Co10SiGe in C2/m was studied in PBEsol (remark: doubtful: it relaxed to a cell whose proportions differ from the given one's by over 8%), where its bulk modulus equals 224 GPa.
Within HSE12s+SOC, ZrNiCuAl in P-3m1 is found to have a density of states within about 0.2 eV of the Fermi level of 0.429 states/eV per atom.
As measured, InN (P63mc) has a volume of 15.39 Å³/atom (diffraction). rock-salt indium nitride in Fm-3m was studied in TM, where its volume equals 13 Å³ per atom.
Within r2SCAN, Ba<sub>3</sub>SSe<sub>2</sub> in P-3m1 is found to have a lowest optical phonon at the zone centre (negative if imaginary) of 60.84 cm⁻¹, a mean lattice thermal conductivity at 300 K of 4.758 W/(m K), a lattice thermal conductivity across the c axis at 300 K of 4.707 W/(m K), a lattice thermal conductivity along the c axis at 300 K of 4.861 W/(m K) and a mean lattice thermal conductivity at 300 K with a single isotope of each element of 4.815 W/(m K).
Within SevenNet-l3i5 (machine-learned potential), Sc3AgAl2 in P4/mmm (remark: without LO-TO splitting) is found to have a top optical phonon of 260 cm⁻¹.
ordered K<sub>0.5</sub>Li<sub>0.5</sub>InSe<sub>2</sub> in I-4 was studied in HLE16, where its mean electronic relative permittivity equals 4.349 and its long-wavelength refractive index (mean over directions) equals 2.086.
Within r2SCAN+SOC, Y<sub>3</sub>ZnHgIn in I4/mmm is found to have a volume of 25 Å³ per atom.
ordered Ga<sub>0.75</sub>Al<sub>0.25</sub>P<sub>0.25</sub>Sb<sub>0.75</sub> in R3m was studied in MACE-MPA-0 (machine-learned potential) (remark: without LO-TO splitting), where its top optical phonon equals 399 cm⁻¹.
Within rMS-RPBEl, TaTiN2 in Pmn21 (on the lattice of TaWN2) is found to have a density of states within about 0.2 eV of the Fermi level of 0.612 states/eV per atom.
Within MACE-MPA-0 (machine-learned potential), Sc2S3 in Pbcn is found to have a volume of 21 Å³ per atom.
gold diantimonide in Pnnm was studied in PET-OMAD-S (machine-learned potential), where its lowest optical phonon at the zone centre (negative if imaginary) equals 37.20 cm⁻¹.
MnAu<sub>2</sub>Ga in Fm-3m (-1.2% [110] uniaxial strain) was studied in MACE-MPA-0 (machine-learned potential), where its energy relative to the unstrained cell equals 0.227 meV/atom and its uniaxial stress, positive in tension equals -0.344 GPa.
ordered Sc<sub>0.25</sub>In<sub>0.25</sub>Al<sub>0.5</sub>N in P-4m2 (at 5 GPa) was studied in LDA, where its computed smallest direct gap equals 2.223 eV.
Rb<sub>3</sub>Br<sub>2</sub>Cl in Cmcm (at the lattice parameters of Cs<sub>3</sub>Br<sub>2</sub>Cl) was studied in r2SCAN, where its mean distance to the nearest neighbour equals 3.563 Å and its mean distance from the Rb site to its 6 nearest neighbours equals 3.608 Å.
Ca4Cu4Sb3As in I4mm was studied in PBEsol, where its longitudinal speed of sound in a polycrystal equals 4.365 km/s, its transverse speed of sound in a polycrystal equals 2.492 km/s and its elastic Debye temperature equals 297.2 K.
ordered Cd<sub>0.25</sub>Hg<sub>0.25</sub>Zn<sub>0.5</sub>Se in P-42m was studied in MACE-MPA-0 (machine-learned potential), where its shear modulus (Hill average) equals 17.29 GPa, its Young's modulus (Hill average) equals 46.19 GPa, its elastic constant C11 equals 57.95 GPa, its elastic constant C12 equals 39.81 GPa, its elastic constant C13 equals 40.85 GPa and its elastic constant C33 equals 63.37 GPa.
Within GW (G0W0 from r2SCAN), LiScC in F-43m is found to have a computed band gap of 1.7 eV.
Within HISS+SOC, CaB<sub>2</sub>HfO<sub>6</sub> in R-3c is found to have a volume of 11 Å³ per atom.
La<sub>3</sub>Tl<sub>2</sub>Ga in P-3m1 was studied in PBEsol (remark: without LO-TO splitting), where its top optical phonon equals 125 cm⁻¹.
Zn2Mn2S3Te in Pm was studied in HSEsol, where its net moment equals 0.0 μB per atom.
Within r2SCAN, ordered NbAs<sub>0.25</sub>P<sub>0.75</sub> in Pmm2 (-3% biaxial strain parallel to (001)) is found to have a density of states within about 0.2 eV of the Fermi level of 0.165 states/eV per atom, an energy relative to the unstrained cell of 34.85 meV/atom and a mean in-plane stress, positive in tension of -11.46 GPa.
Within PBEsol, ZrZnCu<sub>4</sub> in F-43m (at the lattice parameters of ZrAuCu<sub>4</sub>) is found to have a density of states within about 0.2 eV of the Fermi level of 0.277 states/eV per atom.
Within HISS, LaNiSi<sub>2</sub> in R-3m (at the lattice parameters of SrNiSi<sub>2</sub>) is found to have a computed band gap of 0.0 eV.
TiV<sub>2</sub>Sb in P4<sub>2</sub>/mmc was studied in BEEF-vdW, where its energy of formation equals -0.2 eV per atom.
As measured, In0.8Al0.2P (P63mc) has a band gap of 1.8 eV (nanostructure, 300 K, broad cathodoluminescence peak assigned to the shell). ordered In<sub>0.8</sub>Al<sub>0.2</sub>P in R3m was studied in evGW@r2SCAN, where its computed band gap equals 1.9 eV.
Within HSE12+SOC, WCu<sub>4</sub>Al<sub>3</sub> in P4/mmm (remark: doubtful: it relaxed to a cell whose proportions differ from the given one's by over 8%) is found to have a computed band gap of 0.0 eV.
Within r2SCAN, InAl7As5P3 in R3m is found to have a density of 3.540 g/cm³, a mean distance to the nearest neighbour of 2.428 Å, a lattice constant a of 3.995 Å, a lattice constant c of 78.51 Å and a mean distance from the P site to its 4 nearest neighbours of 2.424 Å.
Within vdW-DF-C09, Ba4Pt in Pm-3m is found to have a lowest optical phonon at the zone centre (negative if imaginary) of 31.08 cm⁻¹.
TiTaWAl in F-43m was studied in SOGGA, where its volume equals 16 Å³ per atom.
ordered Mg<sub>0.5</sub>Cd<sub>0.5</sub>SiP<sub>2</sub> in I-4 was studied in PET-MAD-S 1.6 (machine-learned potential), where its bulk modulus equals 76 GPa.
CaTlSbBr<sub>2</sub>Cl<sub>4</sub> in C2 was studied in HSE06, where its computed band gap equals 3.7 eV.
Nb<sub>3</sub>Ru<sub>2</sub>Mo<sub>4</sub> in P-3m1 was studied in MACE-MPA-0 (machine-learned potential), where its energy of formation equals 0.0 eV per atom.